Computed values

VPt4 [I4/m] was studied in a learned potential, on slabs that it relaxed and DFT didn't, where its mean surface energy γ of the equilibrium morphology (slabs relaxed by ML force field, not by DFT) equals 2.48 J m⁻², its Wulff area fraction of the main facet family from slabs relaxed with a machine-learning potential but not with DFT equals 63 %, its Wulff shape flatness (MLIP-relaxed slabs, no DFT relaxation) equals 1, its equilibrium morphology elongation (slabs optimised with an ML potential, not with DFT) equals 1 and its sphericity of the equilibrium crystal shape from slabs relaxed with a machine-learning potential rather than DFT equals 0.94.
a KBaLuH₆(101̄1) slab [P6̄m2] was studied in r2SCAN+rVV10, where its surface energy per unit area equals 0.45 J m⁻².
Within r2SCAN, LaCdAsO [R-3m] is found to have a compression modulus of 77 GPa.
Experimentally, InTaO4 (P2/c) has a volume of 11.98 Å³/atom (diffraction). wolframite InTaO4 [P2/c] was studied in HSE06, where its V/N equals 12.1 Å³ per atom.
Within HSE06 with spin-orbit coupling, NiHf₃S₆ [R3] is found to have a difference between the direct and fundamental band gaps (HSE06+SOC) of 0.32 eV and a decrease in the HSE06 bandgap on including SOC of 0.01 eV.
Sr2Si3O8 [P21/c] was studied in r2SCAN, where its V/N equals 14.1 Å³ per atom.
Interstitial H in wolframite-type MgWO4 [P2/c] was studied in the study of a defect in DD-RSH-CAM (with r2SCAN's lattice and size correction), where its DD-RSH-CAM formation energy of H_i⁺ at the VBM referenced to H₂ gas equals -3.71 eV.
ThAgAsO [P4/nmm] was studied in r2SCAN, where its calculated energy gap equals 0.21 eV.
Within r2SCAN, Cs₂Pt₄Ge₃Si [Pnma] is found to have a compression modulus of 41 GPa.
IrO₃ [Im3̄] was studied in r2SCAN, where its ΔH_f equals -0.53 eV atom⁻¹.
Within PET-MAD, on structures that it relaxed and DFT didn't, a LaNiSi₂(110) slab [Cmcm] (remark: on (110), C next to La, H to La and Si) is found to have a MLIP energy of adjacent coadsorbed CH₄ fragments (MLIP-relaxed structures) of -0.14 eV.
Within r2SCAN+rVV10, Sc₂NCl₂ [R3̄m] is found to have a calculated density of 3.41 g/cm³, a formation energy with respect to competing phases of -42 meV per atom, a cohesive energy E_c of 5.51 eV atom⁻¹ and a DOS(E_F) of 0.28 per eV per atom.
Within r2SCAN, La12BiMg3Al5Se27 [P3] is found to have a ΔH_f of -1.85 eV atom⁻¹.
Within r2SCAN+U+rVV10, the (110) surface of Li2V4O11 [C2/m] is found to have a surface energy per unit area of 0.35 J m⁻².
Within r2SCAN, Sr₂Ru₂Al₂B [I4/mmm] is found to have a compression modulus of 49 GPa.
a CoZnB(010) slab [Cmcm] (slab: large) was studied in RPBE, where its E_ad of C using RPBE equals 2.79 eV, its RPBE adsorption energy of CH₃ equals 0.66 eV and its ΔE_C* − ΔE_CH₃* from RPBE equals 2.13 eV.
AlVSiO₆ [I4̄2d] was studied in r2SCAN, where its calculated density equals 2.21 g/cm³, its formation energy with respect to competing phases equals 100 meV per atom and its cohesive energy E_c equals 6.14 eV atom⁻¹.
Within r2SCAN, the (310) surface of Nb2B [I4/mcm] is found to have a work function φ of 3.89 eV.
a LuSc₂WRu₄(101) slab [P4/mmm] was studied in r2SCAN, where its surface energy per unit area equals 2.51 J m⁻².
Bi₄Ru₆O₁₉ [P1] was studied in r2SCAN, where its shear modulus G equals 48 GPa and its elastic modulus equals 121 GPa.
Sr₅Ru₃H₁₆ [Imm2] was studied in r2SCAN, where its ΔH_f equals -0.60 eV atom⁻¹.
Within r2SCAN+rVV10, a CuBeGaSeS₂(133̄) slab [Cc] is found to have a surface energy per unit area of 0.64 J m⁻².
Within r2SCAN, a TiGe₂O₆(001) slab [C2] is found to have an ionisation energy of 8.55 eV.
Experimentally, BN (hexagonal (h-BN), P63/mmc) has a smallest direct gap of 6.45 eV (film, doped, 300 K, photocurrent excitation spectroscopy). Within G0W0@r2SCAN, BN [R3m] (start: r²SCAN) is found to have a lowest direct E_g^QP (G0W0 from r2SCAN) of 10.10 eV and a r2SCAN-based G0W0 direct–fundamental gap difference of 2.24 eV.